[DFT-PBEsol] Fr₂CuCl₅ (P4/mmm, No. 123): N(E) within ~0.2 eV of E_F = 0.531 states/eV per atom, spin polarization ratio near the Fermi energy = 36.72 %, largest atomic spin magnetic moment = 0.225 μB
[r2SCAN+rVV10] SrTiNiAs₂ (I4̄m2, No. 119): N(E) within ~0.2 eV of E_F = 0.180 states/eV per atom
[r2SCAN+rVV10] Ta2NiIrPt2Zn2 (C222), +1.6% biaxial strain in the (001) plane, other dimensions held: N(E) within ~0.2 eV of E_F = 0.596 states/eV per atom, strain energy = 12.83 meV per atom, average of the two in-plane principal stresses (tension taken as positive) = 8.486 GPa
[r2SCAN+rVV10] TaGeSb (P4/nmm, No. 129): N(E) within ~0.2 eV of E_F = 0.270 states/eV per atom
[DFT (LDA)] ScS (P6̄m2, No. 187), on the lattice of ScSe: N(E) within ~0.2 eV of E_F = 1.438 states/eV per atom, avg. Fermi velocity v_F = 2.086 10⁵ m/s
[DFT-PBEsol] InGeTe₂ (R3̄m, No. 166), +0.5% uniaxial strain along [1-100]: N(E) within ~0.2 eV of E_F = 0.415 states/eV per atom, avg. Fermi velocity v_F = 7.497 10⁵ m/s, strain energy = 0.099 meV per atom, uniaxial stress (tension positive) = 0.224 GPa
[WC] Ag₂SnGeAs₂ (P1, No. 1): N(E) within ~0.2 eV of E_F = 0.239 states/eV per atom
[DFT-HSE06] CaIr₂SiPb (I4mm, No. 107): N(E) within ~0.2 eV of E_F = 0.215 states/eV per atom, G_Hill = 61.90 GPa, Young's modulus E in the Hill approximation = 154.8 GPa, elastic tensor component C11 = 217.1 GPa, elastic tensor component C12 = 76.42 GPa, elastic tensor component C13 = 62.76 GPa
[vdW-DF2] In (I4/mmm, No. 139): N(E) within ~0.2 eV of E_F = 0.661 states/eV per atom, avg. Fermi velocity v_F = 10.65 10⁵ m/s, directionally averaged bare plasma frequency = 7.963 eV, Drude ħω_p (ab-plane component) = 8.254 eV, bare c-axis plasma frequency ω_p,c = 7.345 eV, ρ_0λ averaged over transport directions = 9.083 10⁻¹⁶ Ω m²; vs measured: plasma energy 10.9 eV (unrestricted Drude plus two-Lorentz fit)
[DFT-r2SCAN] ScNb₃Zr₂ (P6̄2m, No. 189): N(E) within ~0.2 eV of E_F = 1.178 states/eV per atom
[r2SCAN+D3(BJ)] Ga₂AlBSb₄ (R3m, No. 160): N(E) within ~0.2 eV of E_F = 0.031 states/eV per atom
[TM] MoCu (P63/mmc): N(E) within ~0.2 eV of E_F = 1.168 states/eV per atom, avg. Fermi velocity v_F = 2.628 10⁵ m/s